DFT results

| formula | symmetry | system | functional | remark | result | measured |
|---|---|---|---|---|---|---|
| BiS2 | C2/m | - | rev-vdW-DF2 | - | m_e* 0.37 m_e | - |
| tetragonal Fe5Ir4 | I4/mmm, #139 | - | MACE-MPA-0 (machine-learned potential) | without LO-TO splitting | highest-frequency Γ mode without LO–TO splitting 216 1/cm | - |
| Ti2NbIn | Fm-3m | (110) surface, 4.6 Å film | DFT (LDA) | - | vacuum work function 4.2 eV | - |
| monoclinic Nb6Mo5Pt | C2/m, #12 | - | r²SCAN+SOC | - | mean density of states in a window of roughly ±0.4 eV centred on E_F 0.557 states/eV per atom | - |
| orthorhombic ordered InP0.4As0.6 | F222, #22 | Sn atom occupying an As lattice site (site 2 of 2), site fraction 1/9 | DFT (r2SCAN) | - | calculated HOMO-LUMO gap 0.000 eV | - |
| trigonal Zr6NO | P-31c, #163 | - | HSE12s | - | mean density of states in a window of roughly ±0.4 eV centred on E_F 0.472 states/eV per atom | - |
| NbMoS4 | - | 2D sheet, biaxial strain ε_∥ = +4% | DFT-PBEsol | - | mean density of states in a window of roughly ±0.4 eV centred on E_F 0.508 states/eV per atom | - |
| Pt2AuZn3 | P4/mmm | (110) surface, 4.0 Å film | DFT-PBEsol | - | vacuum work function 4.8 eV | - |
| tetragonal Ti3Co5B2 | P4/mbm, #127 | neutral Ti vacancy defect (8-fold site), 40-atom supercell | HISS | - | mean density of states in a window of roughly ±0.4 eV centred on E_F 0.274 states/eV per atom | - |
| rock-salt ScAs | Fm-3m | (001) surface, 13.5 Å film | SOGGA | - | calculated band gap 0.0 eV | bulk ScAs (Fm-3m): band gap = 0 eV (metallic, no gap) |
| (100)-oriented orthorhombic CuZn3Ga surface | Cmcm, #63 | 8.6 Å slab | DFT-PBEsol | doubtful | mean density of states in a window of roughly ±0.2 eV centred on E_F 0.325 states/eV per atom | - |
| trigonal HfTi2SnS8 | P3m1, #156 | As atom occupying a S lattice site (site 6 of 8), site fraction 1/24 | PET-OMat-S+D3(BJ) (machine-learned potential) | - | substitution energy 2.1 eV | - |
| (100)-oriented orthorhombic VCoNi2Si5 surface | Imm2, #44 | 3.8 Å slab | DFT-PBEsol | - | vacuum work function 4.6 eV | - |
| MnB | Cmcm | Sc substituting for Mn, 1 in 12 | DFT-PBEsol | - | mean density of states in a window of roughly ±0.4 eV centred on E_F 0.622 states/eV per atom; spin polarization ratio near the Fermi energy 21.36 %; total spin moment m_s of the cell 16.4 μ_B; highest spin magnetic moment among all atomic sites 1.722 μ_B | - |
| MgZrF6 | Fm-3m | - | hybrid DFT (HSE06) | - | calculated largest energy gap near the Fermi level 9.223 eV; calculated HOMO-LUMO gap 9.223 eV | - |
| TiAl3Cu | Cm | - | DFT (r2SCAN) | doubtful: it includes the strain energy of another functional's geometry | ΔE_mix vs. I4/m TiCu4 and I4/m TiAl4 10.33 meV per atom | - |
| trigonal LiMg2Ni3H9 | P-3m1, #164 | - | hybrid DFT (HSE06) | doubtful: it includes the strain energy of another functional's geometry | ΔE_mix vs. Pm-3m LiNiH3 and Pm-3m MgNiH3 -19.22 meV per atom | - |
| Hf2PtSe4Te2 | Cm | - | rev-vdW-DF2 | - | formation enthalpy -0.8 eV per atom | - |
| InAl7N8 | Pm | C substituting for N (site 2 of 8), 1 in 16 | hybrid DFT (HSE06) | doubtful: it includes the strain energy of another functional's geometry | substitution energy 4.9 eV | - |
| monoclinic CuAsO4 | C2/c, #15 | N atom occupying an O lattice site (site 2 of 2), 12.5% N substitution | LAK | - | total spin moment m_s of the cell 1 μ_B; highest spin magnetic moment among all atomic sites 0.695 μ_B | - |
| (11-20)-oriented rhombohedral NiPtO3 surface | R-3, #148 | 7.7 Å slab | DFT (r2SCAN) | not the ground state | average nearest-neighbor distance ⟨d_NN⟩ 1.918 Å; geometric slab thickness excluding atomic radii 7.493 Å; minimum interatomic distance 1.805 Å | - |
| Ba2PdCuP2 | P-6m2 | - | DFT (LDA) | - | calculated band gap 0.0 eV | - |
| (11-20)-oriented hexagonal Hf2GeN surface | P63/mmc, #194 | 6.4 Å slab | hybrid DFT (HSE06) | - | vacuum work function 3.9 eV | - |
| (11-20)-oriented 2H-gold surface | - | 8.6 Å slab | DFT (r2SCAN) | - | average nearest-neighbor distance ⟨d_NN⟩ 2.773 Å; geometric slab thickness excluding atomic radii 6.984 Å; minimum interatomic distance 2.741 Å | - |